According to DFT-r2SCAN, Nb3InO6 (P-42_1m, no. 113) has a volume of 13 Å³ per atom.
At the DFT-r2SCAN level, PtLa2Ge2 (I4_1/amd, no. 141) shows a volume of 25 Å³ per atom.
At the r2SCAN+U level, GaCoSr2O5 (Cc, no. 9) shows a volume of 13 Å³ per atom.
At the r2SCAN+rVV10 level, Sn3GaAs5 (P1, no. 1) shows a volume of 26 Å³ per atom.
According to DFT-r2SCAN, SiAs4O12 (Cmmm, no. 65) has a volume of 9 Å³ per atom.
According to r2SCAN+U, CuZnNiO3 (P21/c) has a volume of 10 Å³ per atom.
According to r2SCAN+rVV10, ZrErSbO5 (Pcca, no. 54) has a volume of 13 Å³ per atom.
According to r2SCAN+rVV10, ScTeI7 (P3m1, no. 156) has a volume of 50 Å³ per atom.
At the DFT-r2SCAN level, CoSr4N3 (P-6m2, no. 187) shows a volume of 24 Å³ per atom.
According to DFT-r2SCAN, AlInMgO4 (P4_122, no. 91) has a volume of 11 Å³ per atom.
At the DFT-r2SCAN level, PtCoFe2 (P4/mmm, no. 123) shows a volume of 13 Å³ per atom.
At the r2SCAN+rVV10 level, AuSbF2 (I4/mcm) shows a volume of 22 Å³ per atom.
According to r2SCAN+U, Li2FeSnO4 (I-4m2) has a volume of 10 Å³ per atom.
At the r2SCAN+rVV10 level, Cu3NiCo2As3 (C2/m, no. 12) shows a volume of 13 Å³ per atom.
At the r2SCAN+U level, Pd2NiO5 (Cmcm, no. 63) shows a volume of 11 Å³ per atom.
According to DFT-HSE06, LiLuN4O12 (P1, no. 1) has a volume of 16 Å³ per atom.
At the r2SCAN+U level, CuMoO2 (R-3m) shows a volume of 13 Å³ per atom.
At the DFT-r2SCAN level, ScMnN2 (C2/m, no. 12) shows a volume of 11 Å³ per atom.
According to DFT-r2SCAN, Al2SrBa2N4 (Pnma, no. 62) has a volume of 17 Å³ per atom.
At the r2SCAN+U+rVV10 level, Mg2Bi2O5 (Pnma, no. 62) (no spin) shows a volume of 13 Å³ per atom.
At the DFT-r2SCAN level, Cr2NiS4 (C2/m, no. 12) shows a volume of 16 Å³ per atom.
At the r2SCAN+rVV10 level, Ti3Te7 (P2_1/m, no. 11) shows a volume of 29 Å³ per atom.
According to r2SCAN+rVV10, In3F5 (Pm, no. 6) has a volume of 17 Å³ per atom.
At the r2SCAN+rVV10 level, Be3Bi2P4 (C2/m) shows a volume of 20 Å³ per atom.
According to rev-vdW-DF2, SnGeS3 (Pnma) has a volume of 23 Å³ per atom. In the lab, SnGeS3 (P21/c) shows a volume of 24.47 Å³/atom (diffraction).
According to DFT-r2SCAN, TlBiO4 (Pmc21) has a volume of 15 Å³ per atom.
At the DFT-r2SCAN level, La4O5 (P-3m1, no. 164) shows a volume of 18 Å³ per atom.
According to DFT-r2SCAN, In7Si (Fm-3m) has a volume of 25 Å³ per atom.
At the r2SCAN+U level, Ti5O8 (P1, no. 1) shows a volume of 12 Å³ per atom.
According to DFT-r2SCAN, Li3O (P-3m1, no. 164) has a volume of 11 Å³ per atom.
At the r2SCAN+rVV10 level, Pd5MgP4 (P4/mbm, no. 127) shows a volume of 15 Å³ per atom.
According to r2SCAN+rVV10, SnLa2O4 (P3_1, no. 144) has a volume of 19 Å³ per atom.